Simulation summary

When Ge2CO6 [C222] is calculated with PBEsol (remark: doubtful), the hole mass (harmonic mean over directions) is 3.385 m_e. We ran PET-OMat-S (machine-learned potential) on ZnCdSeTe [P3m1] ((0001) biaxial strain, ε = +0.5%) and found that its energy relative to the unstrained cell is 0.337 meV/atom and its mean in-plane stress, positive in tension is 0.361 GPa. We ran MACE-MPA-0+D3(BJ) (machine-learned potential) on Sb2WO6 [Aea2] ((001) biaxial strain, ε = -1%) (remark: doubtful: it relaxed to a cell whose proportions differ from the given one's by over 8%) and found that its volume is 14.0 Å³ per atom. In the lab, unstrained Sb2WO6 (P-1) shows a volume of 14.04 Å³/atom (295 K, diffraction). When AlYO3 [R3m] is calculated with SevenNet-0 (machine-learned potential), the formation energy is -3.23 eV per atom. Measurements on AlYO3 (perovskite, Pnma) find a formation enthalpy of -1813.4 kJ/mol (298 K). When Al6N5P [P3m1] is calculated with MS2, the calculated band gap is 0.00 eV. When AlIn2AsSb2 [P3m1] is calculated with PBE+D3(BJ), the formation energy is -0.07 eV per atom. When ZnB2CSi [Pmn2_1] is calculated with LDA, the density of states within about 0.2 eV of the Fermi level is 0.115 states/eV per atom. We ran PET-OMAD-S (machine-learned potential) on Al2NP [P-4m2] ((110) biaxial strain, ε = +0.8%) and found that its lowest optical phonon at the zone centre (negative if imaginary) is 209.9 cm⁻¹. We ran LDA on Ge2SSe [P2_1/m] (under +4.5% shear between [100] and [010]) (remark: doubtful) and found that its electron effective mass is 0.20 electron masses. We ran PBEsol on TaGe [F-43m] and found that its formation energy is 1.11 eV per atom. We ran PBE on In3Sn [C2/m] and found that its calculated band gap is 0.00 eV. As measured, In3Sn (I4/mmm) has a band gap of 0 eV (a metal, no gap). We ran PBE on Gd3CSb [Pm-3m] (under +2.25% shear between [110] and [001]) (remark: doubtful) and found that its density of states within about 0.2 eV of the Fermi level is 0.881 states/eV per atom and its spin polarisation near the Fermi level is -31.16 %.